First-principles data

At the PBE level, SrCaCd2 (space group Fm-3m) shows a volume of 31.1 Å3/atom.
At the PBE+D3(BJ) level, a two-dimensional crystal of 3R-MoS$_{2}$ (space group R3m, #160) (1 layer) shows a calculated lowest direct band-gap energy E$_{dir}$ of 1.786 eV.
At the PBE level, LaNiBN (0 0 1) (space group P4/nmm, #129) (7.5 Å film) shows an E$_{surf}$ of 0.83 J/m².
According to MACE-MPA-0 (machine-learned potential), CsNC (0 1 0) (space group Amm2, #38) (17.2 Å film) has an E$_{surf}$ of 0.18 J/m².
At the PBE+D3(BJ) level, a two-dimensional crystal of 3R-MoSSe (space group R3m, #160) (4 layers) shows a cleavage energy E$_{cl}$ of 0.64 J/m².
Experiment gives AlN (phase not stated) an electron affinity of 1.9 eV (clean surface, approximate). At the PBE level, the (10-10) surface of layered hexagonal AlN (space group P63/mmc) (11.5 Å film) shows an electron affinity (EA) of 2.90 eV.
According to PBEsol, Zn$_{5}$Se$_{3}$Te$_{2}$ (1 0 0) (space group Imm2, #44) (6.2 Å film) has a calculated E$_{gap}$ of 1.73 eV.
At the MACE-MPA-0 (machine-learned potential) level, HfSnSi$_{2}$O$_{8}$ (space group P-1, #2) shows a Hill shear modulus of 126.0 GPa, a Young's modulus E in the Hill approximation of 317.4 GPa, a highest Γ-point phonon frequency of the simulation cell of 830.0 1/cm, an energy relative to the composition-weighted average of SnSiO$_{4}$ and HfSiO$_{4}$ in their P21/c forms of 6.230 meV atom⁻¹, a VRH Poisson's ratio of 0.259 and a longitudinal acoustic velocity (polycrystalline average) of 7.671 km/s.
According to PBE+D3, Cs$_{4}$Au$_{6}$S$_{5}$ (space group P31m, #157) has a calculated widest gap in the density of states around E$_{F}$ of 2.313 eV and a calculated E$_{gap}$ (HOMO-LUMO) of 2.313 eV.
According to PBEsol, TiTaCoAl$_{3}$ (0 1 0) (space group Amm2, #38) (5.6 Å film) has a N(E) within ~0.2 eV of E$_{F}$ of 0.979 states/eV per atom, an electron spin polarization in an energy window around E$_{F}$ of 5.32 % and a highest spin moment of any atom of 0.238 Bohr magnetons.
In the lab, TiO2 (P42/mnm) shows an ionisation energy of 7.36 eV (single crystal, (001) face, photoelectron spectroscopy). At the PBEsol level, TiO$_{2}$ (0 0 1) (space group Pnma, #62) (18.0 Å film) shows an ionisation energy of 6.65 eV.
According to PBEsol, GaAlNP (11-20) (space group P3m1, #156) (6.9 Å film) has an ionisation energy of 5.27 eV.
According to PBE, Pt$_{2}$Si (1 0 1) (space group I4/mmm, #139) (9.8 Å film) (remark: doubtful: it includes the strain energy of another functional's geometry) has an E$_{surf}$ of 1.28 J/m².
According to r2SCAN, a fluorine substitutional on oxygen (site 2 of 4) in HfTi$_{3}$O$_{8}$ (space group P2/m, #10) (12.5% F) has a total spin moment per cell of 1 Bohr magnetons and a highest spin moment of any atom of 0.467 Bohr magnetons.
According to PET-OMat-S (machine-learned potential), a neutral iron monovacancy in FeNi (space group R-3m, #166) (32-atom cell, Ni-rich) has a defect formation energy of 1.55 eV.
At the PBE level, NbPO5 (space group P4/nmm) shows a relative permittivity ε$_{r}$ (electronic contribution, averaged over directions) of 3.983.
According to PBE, Al$_{2}$AsSb (11-20) (space group R3m, #160) (4.2 Å film) has an ionisation energy of 5.37 eV.
In experiments on NiGe (Pnma), the volume is 13.40 Å³/atom (diffraction). According to MACE-MPA-0 (machine-learned potential), orthorhombic NiGe (space group Pnma, #62) has a volume of 13.7 Å3/atom.
At the PBE level, the (110) surface of Ni2AuSn (space group Fm-3m) (8.8 Å film) shows an E$_{surf}$ of 0.97 J/m².
According to MACE-MPA-0 (machine-learned potential), Cu6In3Al2GaO12 (space group P-31m) has a Hill shear modulus of 43.43 GPa, a Young's modulus E in the Hill approximation of 117.1 GPa, a highest Γ-point phonon frequency of the simulation cell of 690.1 1/cm and an energy relative to the composition-weighted average of Cu$_{2}$InGaO$_{4}$ and Cu$_{2}$InAlO$_{4}$ in their P-3m1 forms of 1.199 meV atom⁻¹.
At the PBE level, In$_{2}$PSb (11-20) (space group R-3m, #166) (6.0 Å film) shows an E$_{surf}$ of 0.49 J/m².
At the PBEsol level, Fe$_{2}$CoNi$_{2}$ (1 1 0) (space group I4/mmm, #139) (3.5 Å film) shows a mean nearest-neighbour (NN) spacing of 2.382 Å, a slab thickness between the outermost nuclei of 1.809 Å and a min. internuclear distance of 2.332 Å.
According to rev-vdW-DF2, NiTiCl$_{6}$ (space group R3, #146) (remark: doubtful) has an electron effective mass of 5.09 mₑ.
At the vdW-DF-C09 level, a neutral aluminum-on-nickel antisite in NiCuAl (space group P3m1, #156) (27-atom cell) (remark: doubtful: the average over energy may be far from the value at the Fermi level itself, and can even change the other way) shows a N(E) within ~0.4 eV of E$_{F}$ of 0.529 states/eV per atom.
According to BLYP, a lanthanum substitutional on barium in Ba$_{3}$N (space group P6$_{3}$/mcm, #193) (1 in 18) has a N(E) within ~0.4 eV of E$_{F}$ of 0.724 states/eV per atom.
Experimentally, KCl (Fm-3m) has an electron affinity of 0.38 eV (single crystal, additively coloured crystal with K colloids, 300-450 C, assuming metal work function 2.2 eV, electronic conductivity temperature dependence). According to PBEsol, KCl (0 0 1) (12.5 Å film) has an electron affinity (EA) of 1.21 eV.
According to vdW-DF, PbSbAsO$_{6}$ (11-20) (space group P312, #149) (10.4 Å film) has an electron affinity (EA) of 4.80 eV.
Measurements on Zn0.6Mg0.4O (alloy, wurtzite, P63mc) find an optical gap of 4.35 eV (film, 298 K, approximate, excitonic absorption edge, barrier layers, optical transmittance). At the r2SCAN level, F substituting for O (next to 4 Mg) in Mg2Zn3O5 (space group I-4m2) (10% F) shows a calculated widest gap in the density of states around E$_{F}$ of 1.432 eV and a calculated E$_{gap}$ (HOMO-LUMO) of 0.000 eV.
According to PBEsol, Fe$_{3}$WCo$_{2}$Ni$_{2}$ (space group Cmm2, #35) has a volumetric mass density of 11.01 g/cm³, a mean nearest-neighbour (NN) spacing of 2.454 Å, a lattice constant a of 5.003 Å, a lattice parameter b of 7.065 Å, a lattice parameter c of 5.008 Å and an average distance from W to its 12 nearest neighbors of 2.511 Å.
In experiments on the (110) surface of GaP (F-43m), the surface energy is 1.9 J/m² (zinc-blende, (110) face). At the r2SCAN level, GaP (1 1 0) (3.8 Å film) (remark: doubtful: it includes the strain energy of another functional's geometry) shows an E$_{surf}$ of 0.71 J/m².
According to r2SCAN, Y$_{3}$Sc$_{2}$InN$_{6}$ (space group P2/m, #10) has a calculated E$_{gap}$ of 0.98 eV.
At the PBE level, a (100)-oriented slab of BiAs (about 11 Å thick) shows a N(E) within ~0.2 eV of E$_{F}$ of 0.138 states/eV per atom.